Simulation summary

formula	symmetry	case	observed	method	remark	result
Li2TaO2	C2/m	-	-	PBEsol	-	electronic DOS in a window of about ±0.4 eV centered on the Fermi energy 0.171 states/eV per atom
thorutite (thorium titanate)	-	uniaxial strain ∥ [001]: +3%, transverse dimensions constant	unstrained ThTi2O6 (brannerite (monoclinic), C2/m): highest zone-centre phonon = 765 cm⁻¹ (ceramic, Raman spectroscopy)	SevenNet-l3i5 (machine-learned potential)	without LO-TO splitting	top zone-centre optical mode 703 cm-1
Cd2K4CS2	P4/mmm, No. 123	P = 2 GPa	-	revPBE	-	calculated band gap 0.00 eV
aluminum	-	P = 8 GPa	Al (Fm-3m) at ambient pressure: volume = 16.41 Å³/atom (diffraction)	PBEsol	-	cell volume per atom 14.9 Å3/atom
ordered MoS0.25Se1.25Te0.5	Pm, No. 6	-	-	PBE+D3(BJ)	-	hole conductivity effective mass (directional harmonic mean) 1.152 m_0
sinoite (disilicon dinitride oxide)	-	-	formation enthalpy = -1.917 eV/atom (sinoite, 298.15 K)	PW91	doubtful: it includes the strain energy of another functional's geometry	formation energy from the elements -1.69 eV atom⁻¹
ordered W0.5Mo0.5S2	P-6m2, No. 187	+4.5% equibiaxial strain in (0001), other strain components zero	unstrained W0.5Mo0.5S2 (alloy, P63/mmc): smallest direct gap = 1.86 eV (300 K, A exciton transition energy, exciton binding not added)	GFN1-xTB (tight binding)	doubtful: it relaxed to a cell whose proportions differ from the given one's by over 8%	calculated E_g^dir 0.683 eV
WTiO5	Pm, No. 6	P = 2.5 GPa	-	r²SCAN0	-	calculated E_g^dir 3.473 eV
chlorargyrite (silver chloride)	-	-3% equibiaxial strain in (111), other strain components zero	-	PBE	-	elastic strain energy 12.48 meV per atom; mean biaxial stress (tension positive) -3.092 GPa
alpha-tin monoxide	P4/nmm, No. 129	input structure: Cmce, No. 64	volume = 17.48 Å³/atom (diffraction)	PBE+D3(BJ)	-	cell volume per atom 17.5 Å3/atom
Sc3AlN4	Pm	on the lattice of In3AlN4	-	r2SCAN	-	calculated E_g^dir 3.325 eV
ordered Ge0.5Si0.5O2	Cmmm, No. 65	-	-	LDA	-	lowest optical-branch frequency at the BZ center (negative for an imaginary mode) 182.7 cm-1; relative permittivity ε_r (electronic contribution, averaged over directions) 3.809
FeNi2	I4/mmm	-	-	PBEsol	-	cell volume per atom 10.6 Å3/atom
MgBe3S2Se2	R3m, No. 160	-	-	PET-OMat-S (machine-learned potential)	-	Voigt–Reuss–Hill shear modulus 34.87 GPa; Hill-averaged Young's modulus 89.42 GPa; C11 123.7 GPa; C12 37.54 GPa; C13 33.04 GPa; C33 165.6 GPa
TiSiC2	P-4m2	-	-	MACE-MPA-0 (machine-learned potential)	-	lowest optical-branch frequency at the BZ center (negative for an imaginary mode) 186.5 cm-1
CdBa2GeO5	Pmm2, No. 25	-	-	MACE-MPA-0 (machine-learned potential)	-	cell volume per atom 17.6 Å3/atom
CoNiGe4	P4/nmm	-	-	PBE	-	ρ 7.285 g/cm³; mean nearest-neighbour (NN) spacing 2.458 Å; cell length a 4.039 Å; c-axis length 11.40 Å; mean first-shell distance at the Ge site 2.636 Å
CoMoSi	F-43m, No. 216	-	-	PBEsol	-	cell volume per atom 13.8 Å3/atom
TaScCl8	P2, No. 3	-	-	PBE+D3(BJ)	-	ρ 3.221 g/cm³; mean nearest-neighbour (NN) spacing 2.342 Å; cell length a 6.113 Å; b-axis lattice constant 7.252 Å; c-axis length 6.209 Å; β (conventional cell) 107.4 degrees
CdZn3S2Se2	P3m1	at 2 GPa	-	PBE	-	lowest optical-branch frequency at the BZ center (negative for an imaginary mode) 32.88 cm-1
ordered Ge0.25Si0.75C	P3m1, No. 156	at the lattice parameters of SnSi3C4	-	PBE	-	mean nearest-neighbour (NN) spacing 1.960 Å; average of the 4 shortest interatomic distances from the Ge site 2.018 Å
NbPbO3	Pm-3m, No. 221	-	-	PET-OMat-S (machine-learned potential)	-	bulk modulus 176 GPa
CdHgZn2S4	P3m1	-	-	LDA	-	lowest optical-branch frequency at the BZ center (negative for an imaginary mode) 29.79 cm-1
BiSbTe3	-	sheet	-	LDA	-	calculated band gap 0.73 eV